Compound & Symmetry & Case & expt. & Method & Remark & Result \\
\hline
thortveitite (scandium disilicate) & - & - & - & DFT-PBEsol & - & formation energy per atom -3.2 eV per atom \\
Ti8CN3 & Cmmm & S substituting for N (site 2 of 2), 1 in 6 & - & DFT-r2SCAN & - & N(E) within ~0.4 eV of E$_F$ 0.490 states/eV per atom \\
SnCd$_2$SSe$_2$ & #156 & gallium replacing cadmium (next to 6 Se), 25% Ga substitution & - & DFT-r2SCAN & - & N(E) within ~0.4 eV of E$_F$ 0.187 states/eV per atom \\
ordered Ga$_{0.5}$Al$_{0.5}$As$_{0.5}$Sb$_{0.5}$ & #6 & - & - & DFT-PBEsol & - & length of lattice vector a 7.228 Å; length of lattice vector b 4.184 Å; c-axis lattice parameter 13.85 Å; lattice angle β of the conventional cell 100.2 deg \\
Pb$_3$SnBa$_4$S$_8$ & #1 & - & - & DFT (LDA) & - & volume per atom 29 Å^3/atom \\
Al$_3$Ga$_2$InP$_6$ & #8 & - & - & DFT-r2SCAN & - & volume per atom 21 Å^3/atom \\
Cu3Pt & Pm-3m & (111) surface, 6.5 Å film & bulk Cu3Pt (ordered L1_2, Pm-3m): band gap = 0 eV (metallic, no gap) & DFT-PBE & - & theoretical band gap 0.0 eV \\
wurtzite boron phosphide(10$\bar{1}$0) surface & #186 & 11.0 Å slab & - & AM05 & - & valence band maximum below the vacuum level 4.8 eV \\
InSc$_3$YN$_5$(110) surface & #107 & 9.2 Å slab & - & DFT-r2SCAN & - & electron affinity χ 2.5 eV \\
MgZnW2O8 & P2 & neutral O vacancy (site 3 of 4), 24-atom cell & - & DFT-PBE & - & total spin magnetic moment of the cell 0.000 μB; maximum site-projected spin moment 0.123 μB \\
ordered Sn$_{0.5}$Ge$_{0.5}$S & #26 & two-dimensional (2D) nanosheet, 3 layers thick & - & DFT (LDA) & - & average electron effective mass 0.55 mₑ \\
CdCaI$_4$ & #10 & two-dimensional (2D) nanosheet, 3 layers thick & - & PBE+D3 & - & average electron effective mass 0.46 mₑ \\
MoNbSe$_4$ & #59 & - & - & DFT-r2SCAN & doubtful & N(E) within ~0.4 eV of E$_F$ 0.468 states/eV per atom \\
Fe2CoPd & P4/mmm & (110) surface, 7.6 Å film & - & revPBE & doubtful: it includes the strain energy of another functional's geometry & E$_{surf}$ 2.0 J/m2 \\
wurtzite cadmium telluride & #186 & - & CdTe (P63mc): band gap = 1.47 eV (film, UV-Vis absorption) & PBE0@PBE & - & theoretical band gap 2.0 eV \\
β-manganese pyrovanadate & - & indium replacing manganese, 1 out of 6 & - & DFT-r2SCAN & not the ground state & total spin magnetic moment of the cell 26 μB; maximum site-projected spin moment 3.966 μB \\